First-principles data

ScAlO3 (space group R3c), (11-20) surface, 10.2 Å film by DFT (PBE) → CBM depth below vacuum 2.8 eV
(100)-oriented tetragonal zirconia surface (space group P4$_{2}$/nmc), 14.3 Å thick film by r2SCAN meta-GGA → CBM depth below vacuum 2.0 eV; vs observed: ZrO2 (phase not stated): electron affinity 2.5 eV
CdCl2-type nickel chloride, nanosheet, 3 ML by DFT-LDA → CBM depth below vacuum 5.6 eV
(11-20)-oriented rhombohedral Y$_{2}$GaInN$_{4}$ surface (space group R-3m), 6.7 Å thick film by HSEsol → CBM depth below vacuum 2.5 eV
rock-salt RbCl (space group Fm-3m), (001) surface, 19.6 Å film by LAK → CBM depth below vacuum 1.0 eV; vs observed: RbCl (Fm-3m): electron affinity 0.5 eV (film, photoelectric yield with synchrotron radiation)
rhombohedral zirconium nitride chloride (space group R-3m), nanosheet, 1 ML by r2SCAN meta-GGA → CBM depth below vacuum 4.7 eV
rock-salt PbTe (space group Fm-3m), (110) surface, 18.6 Å film by HSE06@PBE → CBM depth below vacuum 3.8 eV; vs observed: PbTe (cubic, Fm-3m): electron affinity 4.6 eV (298 K)
(10-10)-oriented rhombohedral MgZnSe$_{2}$ surface (space group R-3m), 5.5 Å thick film by r2SCAN meta-GGA → CBM depth below vacuum 3.9 eV
bismuth selenide, nanosheet by PBEsol+D3(BJ) → CBM depth below vacuum 5.2 eV
indium arsenide, film, in (110) orientation,, ~11 Å thick, outermost As replaced by P by DFT (PBEsol) → CBM depth below vacuum 4.4 eV
(11-20)-oriented rhombohedral HfSiC$_{2}$ surface (space group R3m), 8.2 Å thick film by HSE06@PBE → CBM depth below vacuum 2.7 eV
(110)-oriented rutile-type silica surface, 14.8 Å thick film by r2SCAN meta-GGA → CBM depth below vacuum 3.5 eV; vs observed: SiO2 (amorphous): electron affinity 0.9 eV (300 K, approximate)
(111)-oriented germanium-I surface, H-terminated 16.6 Å slab by DFT-LDA → CBM depth below vacuum 3.4 eV
(11-20)-oriented trigonal GaAlP$_{2}$ surface (space group P3m1), 11.7 Å thick film by r²SCAN+D4 → CBM depth below vacuum 3.9 eV
TiO2 (space group Pnma), (010) surface, 9.2 Å film by HSE06 hybrid DFT → CBM depth below vacuum 3.7 eV; vs observed: TiO2 (phase not stated): electron affinity 3.9 eV
(11-20)-oriented rhombohedral Pb$_{2}$SSe surface (space group R-3m), 10.6 Å thick film by r2SCAN meta-GGA → CBM depth below vacuum 4.2 eV
rhombohedral GeBi$_{2}$Te$_{4}$ (space group R-3m), nanosheet, 2 ML by HSE03 → CBM depth below vacuum 4.2 eV
rhombohedral WSSe (space group R3m), nanosheet, 1 ML by HSE06@PBE (remark: doubtful) → CBM depth below vacuum 2.9 eV
Ge$_{3}$H, nanosheet by DFT (PBE) → CBM depth below vacuum 3.6 eV
rhombohedral SnPS$_{3}$ (space group R-3), nanosheet, 1 ML by DFT-LDA → CBM depth below vacuum 4.2 eV
In$_{2}$Sb$_{6}$Se$_{6}$Te$_{5}$S, nanosheet by DFT (PBEsol) → CBM depth below vacuum 4.9 eV
antimony trisulfide, nanosheet by PBE0@PBE → CBM depth below vacuum 4.7 eV
GaS (space group R-3m), sheet, 3 layers by DFT-LDA → CBM depth below vacuum 4.2 eV
(001)-oriented monoclinic Ge$_{2}$Si$_{3}$ surface (space group C2/m), H-terminated 5.3 Å slab by DFT (PBEsol) → CBM depth below vacuum 3.3 eV
(11-20)-oriented rhombohedral sodium bismuth sulfide surface (space group R-3m), 8.1 Å thick film by r2SCAN meta-GGA → CBM depth below vacuum 2.8 eV
(001)-oriented rock-salt lead selenide surface, 9.2 Å thick film by SCAN → CBM depth below vacuum 3.7 eV; vs observed: PbSe (Fm-3m): electron affinity 4.2 eV
InGa4As5 (space group R3m), (11-20) surface, 8.1 Å film by HSEsol → CBM depth below vacuum 3.8 eV
(11-20)-oriented trigonal AlB$_{3}$N$_{4}$ surface (space group P3m1), 6.8 Å thick film by LAK → CBM depth below vacuum 2.9 eV
PtPdS$_{4}$, nanosheet by DFT (PBE) → CBM depth below vacuum 5.1 eV
(11-20)-oriented rhombohedral GeSnSSe surface (space group R3m), 8.0 Å thick film by HSE06@PBE → CBM depth below vacuum 3.7 eV
(010)-oriented orthorhombic niobium pentoxide surface (space group Pmmn), 19.3 Å thick film by PBE0@PBE → CBM depth below vacuum 3.5 eV; vs observed: Nb2O5 (phase not stated): electron affinity 4.25 eV
hexagonal boron nitride (space group P-6m2), nanosheet, 4 ML by rev-vdW-DF2 (remark: doubtful) → CBM depth below vacuum 1.7 eV; vs observed: BN (cubic, F-43m): electron affinity -0.3 eV